{"compound": "Cu2O", "space_group": "Ima2", "method": "r2SCAN+U+rVV10", "calculated least direct gap [eV]": 0.90, "observed": "Cu2O (Pn-3m): band gap = 2.1 eV (298 K)"}
{"compound": "IrSiSe3", "space_group": "R-3, #148", "method": "HSE", "calculated least direct gap [eV]": 1.63, "calculated band gap with spin-orbit coupling [eV]": 1.58}
{"compound": "Ti3Te2O12", "space_group": "P312, #149", "method": "HSE", "calculated least direct gap [eV]": 3.85, "calculated band gap with spin-orbit coupling [eV]": 3.68}
{"compound": "orthorhombic lithium magnesium nitride", "method": "HSE", "calculated least direct gap [eV]": 3.45, "observed": "LiMgN (alloy, Fm-3m): band gap = 3.3 eV"}
{"compound": "Ca2SnS4", "space_group": "Pnma, #62", "method": "r2SCAN+rVV10", "calculated least direct gap [eV]": 2.77}
{"compound": "OsC3O3Cl2", "space_group": "P31, #144", "method": "PBE0", "calculated least direct gap [eV]": 5.32, "density [g/cm³]": 2.41}
{"compound": "AlNbN2", "space_group": "P63/mmc, #194", "method": "HSEsol", "calculated least direct gap [eV]": 2.01, "calculated band gap with spin-orbit coupling [eV]": 1.50, "density [g/cm³]": 6.68, "energy above competing phases [meV/atom]": 45}
{"compound": "GdLuAcO3N", "space_group": "Pnma, #62", "method": "HSE", "calculated least direct gap [eV]": 2.52, "calculated band gap with spin-orbit coupling [eV]": 2.50}
{"compound": "Na2LiGe3Se2S4", "space_group": "P-1", "method": "HSE", "calculated least direct gap [eV]": 2.73, "calculated band gap with spin-orbit coupling [eV]": 2.66, "density [g/cm³]": 3.09, "energy above competing phases [meV/atom]": 8}
{"compound": "Na2Li2Zn3S5", "space_group": "R3m, #160", "method": "HSE", "calculated least direct gap [eV]": 3.12}
{"compound": "Ba4SmSbS4", "space_group": "I4/m, #87", "method": "HSE", "remark": "4f levels left out", "calculated least direct gap [eV]": 1.45, "calculated band gap with spin-orbit coupling [eV]": 1.29}
{"compound": "aluminum fluoride", "space_group": "Pm-3m, #221", "method": "r2SCAN0", "calculated least direct gap [eV]": 12.44, "density [g/cm³]": 3.06, "energy above competing phases [meV/atom]": 8, "observed": "AlF3 (R-3c): band gap = 11.0 eV (approximate value); AlF3 (trigonal, R-3c): density = 3.1 g/cm³"}
{"compound": "La7PdTa7MoO32", "space_group": "P1, #1", "method": "r²SCAN", "calculated least direct gap [eV]": 1.31, "calculated band gap with spin-orbit coupling [eV]": 1.20}
{"compound": "LiZn2InTe4", "space_group": "I-4, #82", "method": "HSE", "calculated least direct gap [eV]": 1.85, "density [g/cm³]": 5.14, "energy above competing phases [meV/atom]": 7}
{"compound": "Ga7Te10", "space_group": "R32, #155", "method": "HSE", "calculated least direct gap [eV]": 1.62}
{"compound": "Hf2ZrN4", "space_group": "I-42d", "method": "HSE", "calculated least direct gap [eV]": 1.77, "calculated band gap with spin-orbit coupling [eV]": 1.69}